First-principles data

- GaBi₃SeTe₅ (Pm): r²SCAN+rVV10 ΔEf -0.3 eV per atom
- Ba4SnSiTe8 (Pm): DFT-PBEsol (remark: without LO-TO splitting) highest optical phonon frequency at Γ 350 cm-1
- NaTbO₂ (I4₁/amd), biaxial ε∥ = -1%, (001) plane: DFT-HSE06 net spin moment 1.5 μB/atom
- zinc-blende MnN (F4̄3m): DFT-r2SCAN ΔEf -0.2 eV per atom
- SrZrPt₂ (P4/mmm): MS0 (remark: doubtful) mean Fermi velocity ⟨vF⟩ 4.985 10⁵ m/s
- Mg2Hg2SSe3 (P3m1), -1% biaxial strain in the (10-10) plane: DFT-PBEsol lowest optical phonon frequency at Γ (imaginary shown as negative) 18.59 cm-1
- Mg2Hg4Se5S (Cm), -0.75% biaxial strain in the (100) plane: SevenNet-l3i5 (machine-learned potential) mean atomic volume 29 Å³/atom
- BaSrCdMoO₆ (F4̄3m): DFT-r2SCAN (remark: doubtful) reciprocal of the direction-averaged inverse hole effective mass 0.668 mₑ
- Rb₂FCl (R3̄m): DFT-r2SCAN ΔEf -2.5 eV per atom
- CaMgGe (P4/nmm): PET-OMat-S (machine-learned potential) mean atomic volume 24 Å³/atom
- AlIn₃S₄ (Pm3̄m): DFT-HSE06 (remark: doubtful) density of states within about 0.2 eV of the Fermi energy 0.412 states/eV per atom
- LaSe2 (Immm), +1.5% biaxial strain in the (010) plane: DFT-r2SCAN cell parameter a 4.425 Å, unit-cell edge length b 5.820 Å, lattice parameter c 14.17 Å, theoretical density 5.403 g/cm^3, mean nearest-neighbour (NN) spacing 2.768 Å, shortest La–neighbor distance in the first coordination shell 2.960 Å
- Mg₂AsN₃ (Cmc2₁): DFT-PBEsol total (electronic + ionic) dielectric constant 9
- N₂O (Pnma), at p = 2 GPa: rVV10 mean atomic volume 13 Å³/atom
- SrZnO₂ (Pnma), at p = 12 GPa: DFT-HSE06 lowest optical phonon frequency at Γ (imaginary shown as negative) 51.30 cm-1
- CuCdVO₄ (Cmcm): DFT-r2SCAN cell parameter a 5.983 Å, unit-cell edge length b 8.992 Å, lattice parameter c 6.492 Å, theoretical density 5.532 g/cm^3, mean nearest-neighbour (NN) spacing 1.828 Å, average distance from Cd to its 6 nearest neighbors 2.299 Å [measured: a = 5.921, b = 9.065, c = 6.635 Å (diffraction, on the paper's own axes)]
- Si₃C (R3m), at p = 5 GPa: HSE03 density of states within about 0.2 eV of the Fermi energy 0.156 states/eV per atom, mean Fermi velocity ⟨vF⟩ 7.705 10⁵ m/s
- zinc-blende CdSe (F-43m), +1% biaxial strain in the (110) plane: DFT-r2SCAN E(ε) − E(0) 1.160 meV atom⁻¹, average in-plane stress (σxx + σyy)/2 (tensile > 0) 0.779 GPa
- YIrInGa₄ (P4/mmm): SevenNet-0 (machine-learned potential) bulk modulus B0 87 GPa
- Ga₆NP₄As (R3): GAM mean atomic volume 20 Å³/atom
- Zr₂VWCo₂Si₄ (C222): SevenNet-0 (machine-learned potential) mean atomic volume 15 Å³/atom
- NiPbO₃ (R3̄): MACE-MPA-0 (machine-learned potential) mean atomic volume 16 Å³/atom
- In₂Al₂N₃P (C2): evGW@r²SCAN theoretical direct gap Eg,dir 1.446 eV
- Sr₃Ag₂Zn₂P₄ (P3̄m1): PET-OMat-S (machine-learned potential) bulk modulus B0 58 GPa
- Mo₃Ni (Cmmm): AM05 mean atomic volume 14 Å³/atom
- Cs2AuCl (Cmcm): AM05 theoretical direct gap Eg,dir 0.725 eV
- Ba2MgSe3 (Immm): LAK ΔEf -1.8 eV per atom
- Ba₂CaNbO₆ (C2/m), -4.5% [100] uniaxial strain: DFT-PBEsol lowest optical phonon frequency at Γ (imaginary shown as negative) 43.17 cm-1
- BeZnSi2P4 (I-4): DFT-r2SCAN total (electronic + ionic) dielectric constant 11
- BAl₄As₄Sb (I4̄m2): WC theoretical direct gap Eg,dir 0.396 eV
- RbNaCdSnS₄ (I4̄): SCAN electron band mass 0.31 mₑ
- Si-III: vdW-DF3-opt1 mean atomic volume 18 Å³/atom [measured: volume 18.26 Å³/atom (diffraction)]